RuSn$_{4}$ (space group Ccce, no. 68), (010) slab, 11.8 Å slab / MS0 / calculated band gap 0.00 eV
Rh$_{2}$ZnSn$_{4}$ (space group R-3m, no. 166), Ga$_{\mathrm{Zn}}$ defect, 1 out of 4 / hybrid DFT (HSE06) / density of states within about 0.4 eV of the Fermi level 0.337 states/eV per atom
YBiO$_{2}$I$_{2}$ (space group P4mm, no. 99), neutral Bi$_{\mathrm{i}}$ defect, 24-site supercell / DFT (r2SCAN) / calculated widest gap near the Fermi level 0.787 eV / calculated gap between filled and empty levels 0.000 eV
La$_{5}$Ag$_{4}$ (space group C2/m, no. 12), (010) slab, 4.0 Å slab / hybrid DFT (HSE06) / density of states within about 0.2 eV of the Fermi level 1.031 states/eV per atom
chalcopyrite silver indium telluride, P$_{\mathrm{Te}}$ defect, 1 out of 16 / r²SCAN+SOC (remark: doubtful: it includes the strain energy of another functional's geometry) / substitution energy 1.08 eV
InGaSSe, sheet / DFT (r2SCAN) / ionization potential 6.21 eV
calcium tungstate (space group C2/c, no. 15), Hf$_{\mathrm{Ca}}$ defect, 1 out of 4 / r²SCAN+D3(BJ) (remark: doubtful) / substitution energy 1.96 eV
Fe$_{4}$PdNi$_{5}$ (space group Pmmm, no. 47) / SevenNet-l3i5 (machine-learned potential) / volume 11.7 Å³/atom
La$_{3}$Ag$_{2}$Zn (space group P4/mmm, no. 123), (110) slab, 7.9 Å slab / WC / work function 2.37 eV
TaNb$_{2}$Mo$_{3}$Co$_{15}$Pt$_{3}$ (space group P1, no. 1) / PET-OMat-S (machine-learned potential) / formation energy -0.19 eV/atom
2H-gallium phosphide, Ni$_{\mathrm{Ga}}$ defect, 1 out of 18 / HSEsol / calculated widest gap near the Fermi level 0.886 eV [experiment: GaP (wurtzite, P63mc): band gap 2.13 eV (nanostructure, 4 K)]
In$_{2}$B$_{2}$PAs$_{3}$ (space group Cm, no. 8), neutral V$_{\mathrm{B}}$ defect (site 1 of 2), 32-atom supercell, referenced to the pure elements / PET-OMat-S (machine-learned potential) / formation energy -1.63 eV
Cd$_{3}$S$_{2}$Te (space group Fdd2, no. 43) / DFT (r2SCAN) / volume 28.3 Å³/atom
HfSe3 (space group P21/m), W substituting for Se (site 1 of 3), 1 in 24 / HSE06+D3(BJ) / calculated gap between filled and empty levels 0.000 eV
In$_{6}$GaBi (space group P4/mmm, no. 123), neutral Bi$_{\mathrm{Ga}}$ defect, 32-atom supercell, referenced to the pure elements / DFT-LDA (remark: doubtful: it includes the strain energy of another functional's geometry) / formation energy 0.00 eV
Ta$_{2}$VFe$_{3}$ (space group P6$_{3}$/mmc, no. 194), (10-10) slab, 4.2 Å slab / DFT (PBEsol) / mean distance to the nearest neighbour 2.463 Å / distance between the film's outermost nuclei 2.840 Å / shortest distance between two atoms 2.315 Å
Na$_{3}$WO$_{4}$Cl (space group P4/nmm, no. 129), S$_{\mathrm{O}}$ defect, 1 out of 16 / DFT (PBEsol) (remark: doubtful: the cell isn't fully relaxed) / substitution energy 2.75 eV
ZrTi2C3 (space group I4/mmm), (110) surface, 6.7 Å film / HISS / work function 4.06 eV
Zn$_{2}$Ga (space group I4/mmm, no. 139), neutral Zn$_{\mathrm{Ga}}$ defect, Ga-rich case, periodic cell with 27 atoms / SevenNet-0 (machine-learned potential) / formation energy -0.15 eV
2H-tungsten diselenide, Sn$_{\mathrm{Se}}$ defect, 1 out of 16 / HSE06+D3(BJ) (remark: doubtful: it includes the strain energy of another functional's geometry) / substitution energy 3.48 eV
In$_{3}$Al$_{2}$P$_{4}$Sb (space group Cm, no. 8), neutral V$_{\mathrm{Al}}$ defect (next to 1 P and 3 Sb), 30-site supercell / r²SCAN+rVV10 / calculated gap between filled and empty levels 0.000 eV
Y$_{7}$Pd$_{2}$Se$_{2}$ (space group Imm2, no. 44), (010) slab, 7.6 Å slab / DFT (r2SCAN) / mean distance to the nearest neighbour 2.800 Å / distance between the film's outermost nuclei 6.154 Å / shortest distance between two atoms 2.695 Å
NbTeSeI2 (space group C2/m), sheet, 1 layer / HSE06+D3 / ionization potential 5.42 eV
La$_{3}$RhPt$_{2}$In$_{3}$ (space group P31m, no. 157), neutral V$_{\mathrm{In}}$ defect, 27-site supercell / DFT (r2SCAN) / density of states within about 0.4 eV of the Fermi level 0.693 states/eV per atom